First-principles data

Q: What does PBEsol give for hexagonal AuC6 [P6/mmm] (at 12 GPa)?
A: The atomic volume is 10.2 Å³ per atom.

Task: estimate the PBEsol result for Fe3O4 [F-43m].
Answer: atomic volume 10.3 Å³ per atom
As measured, it has a volume of 10.56 Å³/atom (diffraction).

Task: estimate the MACE-MPA-0 (machine-learned potential) result for AuCu3-type ScGa3.
Answer: atomic volume 17.6 Å³ per atom
Measurements on ScGa3 (Pm-3m) find a volume of 17.17 Å³/atom (diffraction).

Task: estimate the PBEsol result for trigonal Ga3N2P [P3m1].
Answer: atomic volume 14.0 Å³ per atom